{"formula": "Ca2Ta2O7", "sg": "Fd-3m", "xc": "WC", "mean atomic volume [Å^3/atom]": 12.9, "experimental value": "volume = 12.67 Å³/atom (diffraction)"}
{"formula": "TaW2Ru", "sg": "Pm", "xc": "optB86b-vdW", "mean atomic volume [Å^3/atom]": 15.8}
{"formula": "Hg2Mg3S5", "sg": "R3m", "xc": "r2SCAN+D4", "mean atomic volume [Å^3/atom]": 23.7}
{"formula": "L12 Pt3Pb", "xc": "PET-MAD-S 1.6 (machine-learned potential)", "mean atomic volume [Å^3/atom]": 17.3, "experimental value": "volume = 16.71 Å³/atom (diffraction)"}
{"formula": "tetragonal Cu5InSb", "sg": "P4/mmm, No. 123", "xc": "DFT-PBEsol", "mean atomic volume [Å^3/atom]": 15.2}
{"formula": "cubic Mo3Co", "sg": "Pm-3n, No. 223", "xc": "DFT-r2SCAN", "remark": "doubtful", "mean atomic volume [Å^3/atom]": 14.5}
{"formula": "cubic TiRuFeGe", "sg": "F-43m, No. 216", "xc": "DFT-r2SCAN", "mean atomic volume [Å^3/atom]": 12.9}
{"formula": "hexagonal GeHgSeTe", "sg": "P-6m2, No. 187", "xc": "rVV10", "mean atomic volume [Å^3/atom]": 35.3}
{"formula": "MgZnSi2SbP3", "sg": "P1", "xc": "DFT-HSE06", "mean atomic volume [Å^3/atom]": 21.9}
{"formula": "hexagonal BaZnGe", "sg": "P6_3/mmc, No. 194", "case": "+1.6% biaxial strain in the (0001) plane", "xc": "HSEsol", "mean atomic volume [Å^3/atom]": 27.5, "experimental value": "unstrained BaZnGe (P63/mmc): volume = 27.68 Å³/atom (diffraction)"}
{"formula": "TaPt", "sg": "P4/nmm", "xc": "MS-B86bl", "mean atomic volume [Å^3/atom]": 16.5}
{"formula": "tetragonal InAl2PAs2", "sg": "I-4m2, No. 119", "case": "at 1 GPa", "xc": "MS2", "mean atomic volume [Å^3/atom]": 23.3}